Calculated properties

* KIrS2 (potassium iridium sulfide) [R3m]: r²SCAN density 6.062 g/cm³, mean distance to the nearest neighbour 2.583 Å, lattice constant a 3.698 Å, lattice constant c 20.50 Å, mean distance from the K site to its 16 nearest neighbours 3.522 Å
* Ru-Al compound Ru3Al5 [P-6m2]: r²SCAN density 6.293 g/cm³, mean distance to the nearest neighbour 2.566 Å, lattice constant a 2.875 Å, lattice constant c 16.15 Å, mean distance from the Ru site to its 12 nearest neighbours 2.707 Å
* Mg3SeO2 [Cmc2_1]: r²SCAN density 3.359 g/cm³, mean distance to the nearest neighbour 2.074 Å, lattice constant a 10.85 Å, lattice constant b 6.056 Å, lattice constant c 5.532 Å, mean distance from Se to its 4 nearest neighbours 2.623 Å
* I-Cu2WS4 [I-42m]: r²SCAN+rVV10 density 4.956 g/cm³, mean distance to the nearest neighbour 2.253 Å, lattice constant a 5.393 Å, lattice constant c 10.12 Å, mean distance from the Cu site to its 4 nearest neighbours 2.303 Å; vs observed: a = 5.444, c = 10.069 Å (powder XRD)